{"formula": "hexagonal MnNBr", "sg": "P-6m2, #187", "xc": "LDA", "remark": "not the ground state", "largest atomic spin magnetic moment [μB]": 4.116}
{"formula": "tetragonal ordered Ga0.25Al0.75Sb", "sg": "I-42m, #121", "xc": "MACE-MPA-0 (machine-learned potential)", "ΔEf [eV atom⁻¹]": -0.17}
{"formula": "cubic ordered InSb0.25As0.75", "sg": "P-43m, #215", "xc": "TPSS", "ΔEf [eV atom⁻¹]": -0.16}
{"formula": "orthorhombic CoFe3B4", "sg": "Imm2, #44", "case": "+1% [100] uniaxial strain", "xc": "PBE", "a [Å]": 2.954, "cell length b [Å]": 2.932, "unit-cell edge length c [Å]": 14.81, "mass per unit volume [g/cm³]": 6.983, "average nearest-neighbour interatomic distance [Å]": 1.965, "distance from boron to the closest atom in its first coordination shell [Å]": 1.795}
{"formula": "O3-type CrNaS2", "case": "(0001) plane strained biaxially by -2%", "xc": "B3LYP", "largest atomic spin magnetic moment [μB]": 3.009, "experiment": "unstrained CrNaS2 (O3-type layered, rhombohedral, R-3m): ordered moment = 3 μB (for Cr, quoted experimental value)"}
{"formula": "orthorhombic Ni3Pd2CoFe2", "sg": "Pmm2, #25", "xc": "PET-OMat-S (machine-learned potential)", "bulk modulus B0 [GPa]": 134}
{"formula": "MnP-type FeAs", "sg": "Pnma, #62", "xc": "r2SCAN", "remark": "doubtful", "DOS near EF (about ±0.2 eV) [states/eV per atom]": 0.090}
{"formula": "24R-SiC", "xc": "PET-MAD-S 1.6 (machine-learned potential)", "ΔEf [eV atom⁻¹]": -0.34, "experiment": "SiC (phase not stated): formation enthalpy = -65.3 kJ/mol (298 K, marked uncertain)"}